Q: What does DFT-r2SCAN give for Sc35GeN31 (space group P4mm) (remark: the magnetic order is undecided)?
A: The net spin moment is 0.02 μB per atom.

Q: What does DFT-r2SCAN give for ZnSnP2 (space group P-4m2)?
A: The net spin moment is 0.00 μB per atom.

Task: estimate the r²SCAN+U result for the (001) surface of CuV2O6 (space group P-1).
Answer: ionisation energy 8.38 eV

Q: What does DFT-r2SCAN give for the hydrogen interstitial (H_{i}) in PdSnTe (space group Pbca)?
A: The binding energy of a single interstitial H atom is -0.71 eV, the relaxation volume Ω_rel of an interstitial hydrogen atom is 7.6 Å^3 and the change in total magnetic moment of the cell on adding one H atom is 0.00 μB.

Q: What does DFT-r2SCAN give for the (10-11) Hf4ReMnIr2 surface (space group R-3m) (no spin)?
A: The work function φ is 3.57 eV.

Q: What does DFT-r2SCAN give for Hf12O23 (space group P1)?
A: The net spin moment is 0.00 μB per atom.

Q: What does a fit to the RPA's screening (on r²SCAN's bands) give for Al4SiC4 (space group P63mc)?
A: The range-separation parameter μ is 1.34 Å⁻¹.

Task: estimate the the study of adsorption in BEEF-vdW (on RPBE's structures) result for the (001) KPd4Se2Cl4 surface (space group P-42m) (slab: large).
Answer: BEEF-vdW ensemble spread of the O* binding energy 0.10 eV, σ(E_ads) of OOH from the BEEF-vdW ensemble 0.31 eV and standard deviation of E_ads(O) − E_ads(OOH) over the BEEF-vdW ensemble 0.22 eV

Task: estimate the HSE06, as a correction to r²SCAN+rVV10 result for the (10-1) NaAgSc2O4 surface (space group P2/m) (remark: from the mean of two faces 0.7 eV apart).
Answer: IP (HSE06) 5.07 eV and electron affinity χ calculated with HSE06 1.38 eV

Task: estimate the DFT-HSE06 result for GdLuGaAlO6 (space group I41/a).
Answer: high-frequency dielectric constant 3.58, minimum optical phonon frequency at q = 0 64 cm⁻¹ and maximum zone-center phonon frequency with LO-TO splitting 795 cm⁻¹

Task: estimate the DFT-r2SCAN result for Zr3CdB4 (space group P-6m2).
Answer: B0 155 GPa

Q: What does r²SCAN+U give for a neutral oxygen vacancy defect (Vac_{O}) in Rb6MnW2O12 (space group C2/m) (O-rich)?
A: The E_form is 1.89 eV.

Q: What does DFT-HSE06 give for HfV2O6 (space group C2/m) (remark: the magnetic order is undecided)?
A: The net spin moment is 0.22 μB per atom.

Task: estimate the r²SCAN+U result for CsCu3Co4Ge2O12 (space group P321).
Answer: formation energy -1.40 eV per atom

Task: estimate the DFT-HSE06 result for NaGdAg8Cd2Sn4Se8S8 (space group C2).
Answer: computed direct gap Eg^dir 1.24 eV

Task: estimate the DFT (LDA) result for TiTcSi (space group P-62m).
Answer: net spin moment 0.00 μB per atom

Task: estimate the r²SCAN+rVV10 result for La3AgSiSe7 (space group P63).
Answer: cell volume per atom 25.7 Å^3/atom
In experiments on it, the volume is 24.16 Å³/atom (diffraction).

Q: What does DFT-r2SCAN give for Y2WC2 (space group C2/c)?
A: The density is 7.72 g/cm^3, the energy of cohesion is 6.70 eV per atom and the density of states at the Fermi energy is 0.46 per eV per atom.

Task: estimate the r²SCAN+rVV10 result for the (001) ScSb2 surface (space group P4/nmm) (remark: perhaps lowered by a distortion).
Answer: specific surface energy 0.34 J/m^2

Q: What does DFT-r2SCAN give for Pd3PtB2 (space group Pm)?
A: The shear modulus is 46 GPa and the Young's modulus is 128 GPa.

Task: estimate the DFT-HSE06 result for Hf3GeO8 (space group P-43m).
Answer: computed direct gap Eg^dir 6.13 eV and computed electronic band gap Eg with SOC included 6.10 eV

Task: estimate the HSEsol result for SrCaScGaO5 (space group Cm).
Answer: formation energy -3.01 eV per atom

Q: What does DFT-r2SCAN give for Y2PtGe (space group Amm2)?
A: The shear modulus is 45 GPa and the Young's modulus is 116 GPa.

Task: estimate the DFT-r2SCAN result for a dilute Cu dopant in ScHf3C4 (space group Pm-3m).
Answer: dissolution energy of copper 1.73 eV, solution energy of Cu referenced to its chemical potential at saturation 1.75 eV, lattice volume change per dissolved copper atom 10.4 Å^3 and ΔH_sol(saturation) − ΔH_sol(elemental reference) 0.02 eV